Calculated properties

rhombohedral RbTe2Se6 [R-3m] by DFT (LDA) → E_f 0.00 eV atom⁻¹
ZrSiO4 [P-6m2] by DFT-PBE → cell volume per atom 23.7 Å³ per atom; vs expt.: ZrSiO4 (I41/amd): volume 10.88 Å³/atom (diffraction)
rhombohedral TaSi7C8 [R3m] by LAK (remark: doubtful: it includes the strain energy of another functional's geometry) → E_f -0.18 eV atom⁻¹
rhombohedral BiSb3Se3Te3 [R3m] by SevenNet-0+D3(BJ) (machine-learned potential) → bulk elastic modulus 43 GPa